First-principles data

formula; space group; case; method; remark; result; expt.
IrPdNi₂Si₄; Pm; -; rSCAN; -; electronic DOS in a window of about ±0.2 eV centered on the Fermi energy 0.230 states/eV per atom; -
WMoO₄; -; 2D sheet; LDA; -; ionization energy 6.86 eV; -
NbCo2Pt; P4/mmm; -; PBEsol; -; average volume per atom 12.8 Å3/atom; -
AsSbSe₂Te; -; 2D sheet; HSE06; doubtful; ionization energy 5.87 eV; -
WMo₃N₄; P3̄m1; -1.5% uniaxial strain along [0001]; PET-MAD-S 1.6 (machine-learned potential); -; "strain energy 3.422 meV atom⁻¹; stress along the uniaxial loading direction (positive for tension) -7.258 GPa"; -
ScInN₂; R3̄m; +1.2% biaxial strain in the (0001) plane; PBE; -; average volume per atom 12.4 Å3/atom; -
HfMoN₂; P6̄m2; -; rev-vdW-DF2; -; average volume per atom 11.0 Å3/atom; -
Sr2RuSnO6; I4/m; -0.75% uniaxial strain along [110]; MACE-MPA-0 (machine-learned potential); not the ground state; "strain energy 0.401 meV atom⁻¹; stress along the uniaxial loading direction (positive for tension) -1.316 GPa"; -
Hf2Ti2VN5; R-3m; -4.5% uniaxial strain along [11-20]; PBE; -; "electronic DOS in a window of about ±0.2 eV centered on the Fermi energy 0.448 states/eV per atom; strain energy 28.20 meV atom⁻¹; stress along the uniaxial loading direction (positive for tension) -19.88 GPa"; -
SnHgS2; P4mm; -; rev-vdW-DF2; -; formation energy from the elements -0.18 eV per atom; -
Sr₂MnReO₆; Fm3̄m; -; PBEsol; doubtful; "electronic DOS in a window of about ±0.2 eV centered on the Fermi energy 0.357 states/eV per atom; spin polarization ratio near the Fermi energy -12.13 %; maximum atom-resolved spin moment 2.824 μB"; -
MgAlSe2I; P2/m; +5.4% shear strain between [001] and [010]; PBE+D3(BJ); -; "strain energy 2.901 meV atom⁻¹; shear stress 0.657 GPa"; -
KLaHf₂O₆; Fm3̄m; -; HSEsol; -; calculated energy gap 4.50 eV; -
Ru3Rh; P-6m2; -1.5% biaxial strain in the (0001) plane; PBEsol; -; lowest ω_opt(Γ) (< 0 if imaginary) 131.1 1/cm; -
Tl2SnTe3; C2/m; -1.2% biaxial strain in the (001) plane; LDA; -; average volume per atom 32.7 Å3/atom; -
Ga2BN3; R3; -; PBEsol; -; directionally averaged hole effective mass (harmonic mean) 0.618 m0; -
HfSiO₄; P4̄2₁m; at 2.5 GPa; r²SCAN+rVV10; -; CBM effective mass 1.58 m0; -
wurtzite CdS; P63mc; -; HSE06@PBE; -; calculated energy gap 1.97 eV; band gap = 2.45 eV (wurtzite, direct)
PbHgBr₄; -; 2D sheet; WC; -; conduction band minimum below the vacuum level 4.53 eV; -
In₂SeS; -; 2D sheet; LDA; -; lowest ω_opt(Γ) (< 0 if imaginary) 43.58 1/cm; -
spinel MgGa₂O₄; Fd3̄m; at 3 GPa; HSE06@PBE; -; calculated energy gap 5.16 eV; -
BiSbS₃; -; 2D sheet, on the lattice of BiSbSe3; HSE06; doubtful; conduction band minimum below the vacuum level 5.46 eV; -
InAl₂Sb₃; P3m1; on the lattice of InGa2Sb3; PBE; -; "mean nearest-neighbor separation 2.720 Å; Al-site bond length averaged over the 4 nearest neighbours 2.724 Å"; -
AlNbO₄; Pmn2₁; -; PBE+rVV10L; -; CBM effective mass 1.26 m0; -
Ti; P6/mmm; at 6 GPa; r2SCAN; -; electronic DOS in a window of about ±0.2 eV centered on the Fermi energy 0.792 states/eV per atom; -
In₂Al₂P₃Sb; Amm2; Ima2 order; PET-MAD-S 1.6+D3(BJ) (machine-learned potential); -; bulk modulus B0 66 GPa; -
Ga₃AlN₄; P3m1; -; PBEsol; -; static dielectric constant 9.9; -
La₃Ni₈Si₆; Fmmm; -; PBE; -; average volume per atom 15.4 Å3/atom; -
Ba₂RuNbO₆; Pmmm; -; SevenNet-0 (machine-learned potential); -; lowest ω_opt(Γ) (< 0 if imaginary) 79.81 1/cm; -
Pb₂YInSe₅; Cmc2₁; -; WC; -; calculated energy gap 1.24 eV; -
Ga₃AlO₆; Cm; -2.4% uniaxial strain along [010]; HSE06@PBE; -; calculated energy gap 4.30 eV; Al0.5Ga1.5O3 (alloy, monoclinic beta, C2/m): band gap = 5.15 eV (film, XPS energy loss onset)
SiGe; Cm; -; SevenNet-0 (machine-learned potential); -; average volume per atom 21.9 Å3/atom; -